compound; space group; case; functional; remark; result; experiment
ZrIrCu; Cmcm; at 10 GPa; SevenNet-0 (machine-learned potential); without LO-TO splitting; highest optical phonon frequency at Γ 228 cm-1; -
TaAlSi; Fdd2; -; DFT-PBEsol; -; bulk resistivity at room temperature 19.7 μΩ·cm; -
YCd2SbO6; R3; on the lattice of YCd2AsO6; DFT-PBEsol; -; static εr 15.2; -
GdScO3; Pnma; +3% uniaxial strain along [100]; DFT-HSE06; -; "largest atomic spin magnetic moment 6.931 μB; energy relative to the unstrained structure 8.509 meV/atom; uniaxial normal stress (compression negative) 7.283 GPa"; -
Hf4Fe; I4/m; at 6 GPa; MACE-MPA-0 (machine-learned potential); without LO-TO splitting; highest optical phonon frequency at Γ 160 cm-1; -
Ti2NiAu; P4mm; -; DFT (LDA); -; ΔHf -0.41 eV per atom; -
YNiSb; P6_3/mmc; on the lattice of YNiAs; PBEsol+DMFT; -; "largest long-lived d-shell local moment in the paramagnetic state 0.025 μB; maximum equal-time d-shell moment 0.920 μB; quasi-particle mass in units of the bare band mass 1.054"; -
TiNbGe2Si2; C2; -; MACE-MPA-0 (machine-learned potential); -; ΔHf -0.46 eV per atom; -
Ba5AsP7; Cm; on the lattice of Ca5AsP7; DFT-r2SCAN; -; frequency of the lowest Γ-point optical mode (negative values denote imaginary frequencies) -27.16 cm-1; -
In2GeS; I-42d; -; PET-OMAD-S+D3(BJ) (machine-learned potential); -; "Voigt–Reuss–Hill shear modulus 18.81 GPa; Hill-averaged Young's modulus 50.41 GPa; elastic stiffness constant C11 65.88 GPa; elastic stiffness constant C12 46.52 GPa; elastic stiffness constant C13 44.36 GPa; elastic stiffness constant C33 71.15 GPa"; -
ScAgCd2; Fm-3m; -; DFT-r2SCAN; -; V/N 19.7 Å3/atom; -
Pd2AuCu3; P4/mmm; -; DFT-r2SCAN; -; "N(E) within ~0.2 eV of EF 0.259 states/eV per atom; isotropically averaged Drude plasma energy 5.849 eV; Drude ħω_p (ab-plane component) 5.875 eV; bare c-axis plasma frequency ωp,c 5.795 eV; directionally averaged resistivity–mean free path product 12.96 10⁻¹⁶ Ω m²; ρλ perpendicular to the c-axis 12.34 10⁻¹⁶ Ω m²"; -
TaNi; Cmcm; -; r²SCAN+rVV10; -; "N(E) within ~0.2 eV of EF 0.825 states/eV per atom; avg. Fermi velocity vF 2.578 10⁵ m/s"; -
ZrSb2; I4/mcm; -; DFT-r2SCAN; -; V/N 24.4 Å3/atom; ZrSb2 (Pnnm): volume = 24.13 Å³/atom (diffraction)
CaAuAgGe2; I-4m2; -; PET-OMat-S (machine-learned potential); without LO-TO splitting; highest optical phonon frequency at Γ 242 cm-1; -
Ti4Al3; P6/mmm; -; DFT-r2SCAN; -; ΔHf -0.41 eV per atom; -